DFT results

Task: estimate the PBEsol result for PtTl₂F₆ in P3̄m1 (remark: without LO-TO splitting).
Answer: top optical phonon 567 cm⁻¹

Q: What does PET-MAD-S 1.6 (machine-learned potential) give for NbV₂Sb in Cmcm (remark: without LO-TO splitting)?
A: The top optical phonon is 276 cm⁻¹.

Q: What does PET-OMat-S (machine-learned potential) give for Hf₃TiRh₄Ge₄ in Pm (remark: without LO-TO splitting)?
A: The top optical phonon is 264 cm⁻¹.

Task: estimate the HSE06+D3(BJ) result for C₁₄H₁₀N₂ in P2₁/c (pressure: 0.5 GPa) (remark: without LO-TO splitting).
Answer: top optical phonon 3619 cm⁻¹

Q: What does HSE06 give for TiAgAl in P6₃/mmc (remark: without LO-TO splitting)?
A: The top optical phonon is 309 cm⁻¹.

Q: What does PET-OMat-S (machine-learned potential) give for HfV₆Mn₂ in C2/m (remark: without LO-TO splitting)?
A: The top optical phonon is 299 cm⁻¹.

Task: estimate the PET-OMat-S+D3(BJ) (machine-learned potential) result for Sc₄S₂TeSeCl₄ in Cm (remark: without LO-TO splitting).
Answer: top optical phonon 356 cm⁻¹

Task: estimate the r2SCAN+D3(BJ) result for C₁₁H₇AuIN in P1̄ (pressure: 4 GPa) (remark: without LO-TO splitting).
Answer: top optical phonon 3246 cm⁻¹

Task: estimate the PBEsol result for GaB₂NP₂ in P3m1 (remark: without LO-TO splitting).
Answer: top optical phonon 919 cm⁻¹

Q: What does SevenNet-0 (machine-learned potential) give for IrCo₃Ni₃ in R3m (remark: without LO-TO splitting)?
A: The top optical phonon is 301 cm⁻¹.

Q: What does r2SCAN+D3(BJ) give for C₃₈H₂₂ in P2₁/c (pressure: 1 GPa) (remark: without LO-TO splitting)?
A: The top optical phonon is 3230 cm⁻¹.

Task: estimate the LDA result for B1 YS (remark: without LO-TO splitting).
Answer: top optical phonon 311 cm⁻¹

Task: estimate the PET-OMAD-S (machine-learned potential) result for Al₃B₃Sb₄As₂ in P3m1 (remark: without LO-TO splitting).
Answer: top optical phonon 596 cm⁻¹

Measurements on unstrained MoP (P-6m2) find a highest zone-centre phonon of 409 cm⁻¹ (single crystal, Raman at room temperature).
Q: What does LDA give for MoP in P6₃/mmc (+2% biaxial (0001) strain at constant perpendicular cell length) (remark: without LO-TO splitting)?
A: The top optical phonon is 448 cm⁻¹.

Task: estimate the PBEsol result for MnRh₂In in P4/mmm (-1% equibiaxial strain in (001)) (remark: without LO-TO splitting).
Answer: top optical phonon 253 cm⁻¹

Q: What does HISS give for MoAu₅ in P6̄2m (remark: without LO-TO splitting)?
A: The top optical phonon is 175 cm⁻¹.

Task: estimate the SevenNet-0 (machine-learned potential) result for RuMo₄Ni in P3m1 (remark: without LO-TO splitting).
Answer: top optical phonon 237 cm⁻¹

Task: estimate the PBEsol result for Ca2HgO3 in Immm (remark: without LO-TO splitting).
Answer: top optical phonon 387 cm⁻¹

Q: What does PET-OMat-S (machine-learned potential) give for WCu₂Zn in P4/mmm (remark: without LO-TO splitting)?
A: The top optical phonon is 217 cm⁻¹.

Q: What does PBEsol give for La₃Fe₂Ge₂ in Immm (remark: without LO-TO splitting)?
A: The top optical phonon is 345 cm⁻¹.

Task: estimate the PET-MAD-S 1.6 (machine-learned potential) result for SnGe₈Si₃ in P3m1 (remark: without LO-TO splitting).
Answer: top optical phonon 392 cm⁻¹

Q: What does PET-OMat-S (machine-learned potential) give for CrInO4 in P-3m1 (remark: without LO-TO splitting)?
A: The top optical phonon is 983 cm⁻¹.

Q: What does SevenNet-l3i5 (machine-learned potential) give for Zn₂Pb₅S₅Se₂ in Cm (remark: without LO-TO splitting)?
A: The top optical phonon is 266 cm⁻¹.

Q: What does PET-MAD-S 1.6 (machine-learned potential) give for K2CdGeSe4 in I-4 (remark: without LO-TO splitting)?
A: The top optical phonon is 268 cm⁻¹.

Task: estimate the PET-MAD-S 1.6+D3(BJ) (machine-learned potential) result for C₄H₁₀N₂O₄ in P2₁2₁2₁ (remark: without LO-TO splitting).
Answer: top optical phonon 3580 cm⁻¹

Q: What does SevenNet-l3i5 (machine-learned potential) give for Sr₂HfBiO₆ in R3 (remark: without LO-TO splitting)?
A: The top optical phonon is 703 cm⁻¹.

Q: What does SevenNet-l3i5 (machine-learned potential) give for MnAgF₆ in R3̄ (remark: without LO-TO splitting)?
A: The top optical phonon is 488 cm⁻¹.

Q: What does PBEsol give for Mg3In2O6 in R3m (remark: without LO-TO splitting)?
A: The top optical phonon is 677 cm⁻¹.

Task: estimate the PET-OMat-S (machine-learned potential) result for Mn₈Al in I4/mmm (remark: without LO-TO splitting).
Answer: top optical phonon 366 cm⁻¹

Q: What does PET-OMat-S (machine-learned potential) give for Fe₄Co₈Al₃Si in Pm3̄m (remark: without LO-TO splitting)?
A: The top optical phonon is 365 cm⁻¹.

Task: estimate the SevenNet-0+D3(BJ) (machine-learned potential) result for C₁₈H₁₄N₂O₂Se₂ in P2₁/c (remark: without LO-TO splitting).
Answer: top optical phonon 3174 cm⁻¹

Task: estimate the SevenNet-l3i5 (machine-learned potential) result for CrRh₄CoAl₂ in P4/mmm (remark: without LO-TO splitting).
Answer: top optical phonon 342 cm⁻¹